DFT results

In experiments on HfO2 (P21/c), the volume is 11.53 Å³/atom (diffraction). r2SCAN meta-GGA predicts that tetragonal HfO2 has a volume of 11.1 Å³/atom.
r2SCAN+SOC predicts that KAuS (Pnma) has a theoretical smallest direct gap of 2.250 eV.
DFT (PBEsol) gives Ni2In2Sb (P-3m1) a volume of 17.8 Å³/atom.
HSE06 hybrid DFT predicts that Ca2IrAgC (P4/mmm) has a lowest optical phonon at the zone centre (negative if imaginary) of 15.99 cm⁻¹.
PET-MAD-S 1.6 (machine-learned potential) predicts that Ag5Sn (C2) ((100) plane strained biaxially by -3%, remaining dimensions unchanged) (remark: without LO-TO splitting) has a top optical phonon of 185 cm-1.
r2SCAN+D3(BJ) gives Cs2Na3LiBiAs (Pm) a volume of 34.5 Å³/atom.
r2SCAN meta-GGA predicts that InAl3P2Sb2 (C2) has a mean electron mass of 0.36 m_e.
r2SCAN meta-GGA predicts that CaGaAlTe4 (P4/nbm) has a theoretical band gap of 1.13 eV.
DFT (PBEsol) gives Ga3AlNP3 (Pmm2) a hole mass (harmonic mean over directions) of 0.265 m_e, a shear modulus (Hill average) of 55.20 GPa, a Young's modulus (Hill average) of 139.8 GPa, a Poisson's ratio (Hill average) of 0.266 and a Vickers hardness (empirical estimate) of 8.336 GPa.
DFT (PBEsol) predicts that W3Mo (P4/mmm) has a bulk modulus of 314 GPa.
HSE06 hybrid DFT predicts that BeHg3S4 (I-42m) (biaxially strained by -1% in the (001) plane) has a theoretical smallest direct gap of 1.387 eV, an energy relative to the unstrained cell of 1.036 meV/atom and a mean in-plane stress, positive in tension of -0.748 GPa.
DFT (PBEsol) gives RbLiGeF6 (P312) (+3.6% [0001]/[1-100] shear strain) a theoretical band gap of 6.25 eV.
DFT (PBEsol) predicts that LiZn2AlO4 (I-42m) has a bulk modulus of 122 GPa.
HSEsol gives MoRh (Cmmm) a volume of 14.0 Å³/atom.
DFT-LDA gives MgIn2Se2Te2 (P1) a hole mass (harmonic mean over directions) of 0.220 m_e.
HSE06 hybrid DFT gives HgBiSb (P3m1) a density of states within about 0.4 eV of the Fermi level of 0.252 states/eV per atom, a highest zone-centre vibration of the computed cell of 136.0 cm⁻¹ and an energy of mixing from HgSb2 and HgBi2 in the P-3m1 structure of 1.203 meV/atom.
rVV10 predicts that Nb4Se7S (R3m) has an energy of formation of -0.85 eV/atom.
GAM gives CsO (Cmce) (+0.75% uniaxial strain along [010]) a static permittivity of 9.3.
r2SCAN meta-GGA predicts that Sc3In3GaN7 (R3m) (biaxially strained by +1% in the (0001) plane) (remark: without LO-TO splitting) has a top optical phonon of 644 cm-1.
As measured, Cu2GeSe3 (Cc) has a volume of 21.48 Å³/atom (293 K, diffraction). HSE06 hybrid DFT gives orthorhombic Cu2GeSe3 a volume of 21.9 Å³/atom.
Experiment gives Ta2Al (P42/mnm) a formation enthalpy of -34.2 kJ/mol (298 K, Knudsen effusion mass spectrometry). RPA@r2SCAN gives Ta2Al (P6_3/mmc) (remark: doubtful: it includes the strain energy of another functional's geometry) an energy of formation of -0.12 eV/atom.
HISS+SOC gives LiSrAs (P4/nmm) (remark: without LO-TO splitting) a top optical phonon of 397 cm-1.
DFT (PBEsol) predicts that Ge5Si3 (R3m) (+1.2% strain applied along the [11-20] axis) has a theoretical smallest direct gap of 0.463 eV.
SCAN+rVV10 gives Ga4B2N4AsP (Cm) an energy of formation of -0.45 eV/atom.